Computed values

* TiZrCa2O6 (#38): rSCAN (remark: doubtful) hole mass (harmonic mean over directions) 1.624 m_e
* LiZnN (F-43m), -0.8% biaxial strain in the (110) plane: PBEsol calculated smallest direct gap 0.717 eV [experiment: unstrained LiZnN (F-43m): band gap 1.98 eV (photoacoustic spectroscopy)]
* wurtzite cadmium telluride (#186), at p = 1 GPa: Stillinger-Weber (force field) volume 33.3 Å³/atom [experiment: CdTe (F-43m) at ambient pressure: volume 34.01 Å³/atom (diffraction)]
* Al3N2As (#44): SCAN (remark: doubtful: it includes the strain energy of another functional's geometry) formation energy -1.05 eV/atom
* SnGeSe2, sheet, +3.2% uniaxial strain in its plane, at right angles to a shortest lattice vector: CHGNet 0.3.0 (machine-learned potential) lowest optical phonon at the zone centre (negative if imaginary) 26.64 cm⁻¹
* ordered SnS0.125Te0.875 (#47): PET-OMAD-S (machine-learned potential) lowest optical phonon at the zone centre (negative if imaginary) -57.07 cm⁻¹
* ordered Ta1.5Nb1.5Al2 (#38): r2SCAN volume 16.9 Å³/atom
* LN (LiNbO3) (#33): PBEsol formation energy -2.65 eV/atom [experiment: LiNbO3 (hexagonal, R3c): formation enthalpy -1365.2 kJ/mol, or -2.8299 eV/atom (298 K)]
* ordered Ga0.4Al0.6 (#12), (001) in-plane biaxial strain of -1.2%: PBE longest distance from Ga to its first shell of neighbours 3.001 Å, strain normal to the (001) plane 1.618 %
* AgZr (#166): PET-OMat-S (machine-learned potential) volume 20.2 Å³/atom [experiment: AgZr (P4/nmm): volume 19.85 Å³/atom (diffraction)]
* SnFe4Ti2C (#123), (100) in-plane biaxial strain of -1.2%: LDA volume 11.0 Å³/atom
* BiSc3N4 (C2/m): PBE0 calculated smallest direct gap 2.824 eV
* GePb2C2Sn (P3m1): PET-MAD-S 1.6 (machine-learned potential) shear modulus (Hill average) 14.90 GPa, Young's modulus (Hill average) 41.55 GPa, elastic constant C11 127.0 GPa, elastic constant C12 48.32 GPa, elastic constant C13 45.05 GPa, elastic constant C33 77.44 GPa
* InGaN2 (P3m1), at 6 GPa: GW (G0W0@PBE) calculated smallest direct gap 1.127 eV [experiment: In0.5Ga0.5N (alloy, wurtzite, P63mc): band gap 1.75 eV (film, 295 K, optical absorption)]
* B2NSb (#160): PBE volume 12.4 Å³/atom
* Pb4SSe3 (Imma): GFN1-xTB (tight binding) volume 25.1 Å³/atom
* TiSiC2 (#160): PET-OMAD-S (machine-learned potential) (remark: without LO-TO splitting) highest zone-center phonon 743 cm-1
* HfSSe (#156), (0001) in-plane biaxial strain of +1%: vdW-DF (remark: without LO-TO splitting) highest zone-center phonon 284 cm-1
* octalithium silicate (Li8SiO6) (#185): PET-OMAD-S+D3(BJ) (machine-learned potential) volume 8.5 Å³/atom [experiment: volume 9.03 Å³/atom (diffraction)]
* ZrSSe, nanosheet: HSEsol ionization potential 6.30 eV
* Ba2CrReO6 (Fm-3m): PBE (remark: doubtful) density 7.807 g/cm³, mean distance to the nearest neighbour 2.165 Å, lattice constant a 8.031 Å, mean distance from the Ba site to its 12 nearest neighbours 2.840 Å
* Hf3MoN4 (Pmn21), +2.4% uniaxial strain along [001], other dimensions held: PBE calculated band gap 0.00 eV
* ordered Hf0.75Ti0.25O2 (#65): r2SCAN electron effective mass 1.51 m_e
* L11 CuNi, at p = 4 GPa: PBEsol lattice constant a 2.455 Å, lattice constant c 12.11 Å, density 9.633 g/cm³, mean distance to the nearest neighbour 2.455 Å, shortest distance from Cu to its first shell of neighbours 2.455 Å, longest distance from Cu to its first shell of neighbours 2.467 Å
* cristobalite-like boron phosphate: r2SCAN lowest optical phonon at the zone centre (negative if imaginary) 237.3 cm⁻¹
* Al3PAs2 (#156): PBEsol static dielectric constant 11.2
* tetragonal perovskite lead titanium oxide, at p = 8 GPa: GW (G0W0@PBE) calculated band gap 3.13 eV
* Sn2Ge3SiN8 (Pm): PBE (remark: doubtful) hole mass (harmonic mean over directions) 1.690 m_e
* simple cubic bismuth: LDA volume 32.6 Å³/atom [experiment: Bi (R-3m): volume 35.38 Å³/atom (diffraction)]
* BiSbSe3 (#160), (0001) in-plane biaxial strain of +1%: rVV10 energy relative to the unstrained cell 1.394 meV/atom, mean in-plane stress, positive in tension 0.773 GPa
* RuIr2NbO8 (Cmm2), -0.8% uniaxial strain along [001]: PBE density of states within about 0.4 eV of the Fermi level 0.442 states/eV per atom, spin polarisation near the Fermi level -2.87 %, largest spin moment on one atom 0.268 μB, energy relative to the unstrained cell 0.605 meV/atom, uniaxial stress, positive in tension -2.026 GPa
* Rb2FCl (Pma2), -1.5% uniaxial strain along [100]: PBE energy relative to the unstrained cell 0.909 meV/atom, uniaxial stress, positive in tension -0.504 GPa